Q: What does DD-r2SCANH give for chalcopyrite magnesium silicon nitride [I-42d, tetragonal]?
A: The theoretical energy gap is 5.8 eV.
Experiment gives MgSiN2 (Pna21) a band gap of 5.6 eV (X-ray emission and absorption).

Q: What does HSE give for GaAl2N3 [P63mc, hexagonal]?
A: The theoretical energy gap is 4.6 eV.
Experiment gives GaAl2N3 (alloy, P63mc) a band gap of 4.87 eV (film, optical transmittance and reflectance).

Task: estimate the r²SCAN result for arsenic(V) oxide [P41212, tetragonal].
Answer: theoretical energy gap 2.3 eV

Q: What does r²SCAN give for NaTmO2 [R-3m, rhombohedral] (remark: 4f levels left out)?
A: The theoretical energy gap is 5.1 eV.

Task: estimate the HSE result for Be2GeO4 [I-4, tetragonal].
Answer: theoretical energy gap 6.1 eV

Q: What does r2SCAN+U give for copper molybdate [P21/c, monoclinic]?
A: The theoretical energy gap is 2.3 eV.

Task: estimate the HSE result for Li2BaGeS4 [I-42m].
Answer: theoretical energy gap 3.2 eV
Experiment gives it a band gap of 3.66 eV (powder).

Task: estimate the DD-r2SCANH with spin-orbit coupling result for Al2GeSe4 [C2, monoclinic].
Answer: theoretical energy gap 1.8 eV

Task: estimate the r²SCAN result for Ni5Be4Si2 [P-3m1].
Answer: theoretical energy gap 0.0 eV

Task: estimate the r²SCAN result for Mg2HgS3 [Fdd2].
Answer: theoretical energy gap 2.2 eV

Q: What does HSE give for Mg2GeS4 [Cmcm, orthorhombic]?
A: The theoretical energy gap is 3.6 eV.

Task: estimate the HSE result for ordered Ba0.5Sr0.5HfO3 [Pmn21, orthorhombic].
Answer: theoretical energy gap 5.5 eV

Task: estimate the HSE result for SrLa2C6 [R-3m, rhombohedral].
Answer: theoretical energy gap 0.0 eV

Task: estimate the r²SCAN result for ThCr2Si2-type BaPd2As2 [I4/mmm].
Answer: theoretical energy gap 0.0 eV
Experiment gives it a band gap of 0 eV (a metal, no gap).

Task: estimate the GGA-PBEsol result for ordered BaHf0.5Zr0.5O3 [Fm-3m, cubic].
Answer: theoretical energy gap 3.4 eV

Task: estimate the r²SCAN result for MgCo3Ge2 [P6/mmm].
Answer: theoretical energy gap 0.0 eV

Q: What does HSE give for chalcopyrite-type LiPN2?
A: The theoretical energy gap is 5.1 eV.

Task: estimate the HSE result for Cs(OF2)(PF6) [P21/m, monoclinic].
Answer: theoretical energy gap 6.2 eV

Q: What does r²SCAN give for CaMgCoH6 [F-43m, cubic]?
A: The theoretical energy gap is 0.0 eV.

Task: estimate the HSE result for ordered PbTe0.5Se0.5 [R-3m, rhombohedral].
Answer: theoretical energy gap 0.9 eV
Experiment gives PbTe0.5Se0.5 (alloy, Fm-3m) a band gap of 0.3 eV (300 K, optical gap).

Task: estimate the HSE result for InRhO3 [R-3].
Answer: theoretical energy gap 2.9 eV

Task: estimate the HSE result for CuB6AsSe [Pmna, orthorhombic].
Answer: theoretical energy gap 1.2 eV

Q: What does HSE give for lithium metaborate [C2/m, monoclinic]?
A: The theoretical energy gap is 6.9 eV.
As measured, LiBO2 (P21/c) has an optical gap of 7.56 eV (vacuum-UV transmission cutoff).

Q: What does r2SCAN+rVV10 give for K2AgAu [Cmcm]?
A: The theoretical energy gap is 0.0 eV.

Task: estimate the HSE result for BaSm2PdO5 [P4/mbm, tetragonal] (remark: 4f levels left out).
Answer: theoretical energy gap 4.0 eV

Task: estimate the G0W0 with spin-orbit coupling result for ScPSe4 [P21, monoclinic].
Answer: theoretical energy gap 2.6 eV

Q: What does r²SCAN give for RhGe2 [Fm-3m, cubic]?
A: The theoretical energy gap is 0.0 eV.

Task: estimate the r²SCAN result for ScTaCN [R3m].
Answer: theoretical energy gap 0.0 eV

Task: estimate the DD-RSH-CAM with spin-orbit coupling result for ordered BeSe0.5S0.5 [P-4m2, tetragonal].
Answer: theoretical energy gap 3.9 eV

Q: What does GW (G0W0@r2SCAN) give for MgBeS2 [Pna21, orthorhombic]?
A: The theoretical energy gap is 6.0 eV.

Q: What does HSE give for gadolinium pyrosilicate [C2/m, monoclinic]?
A: The theoretical energy gap is 6.4 eV.

Task: estimate the HSE result for NaCa3Gd4Ti3Ta4NbO28 [P1, triclinic].
Answer: theoretical energy gap 4.3 eV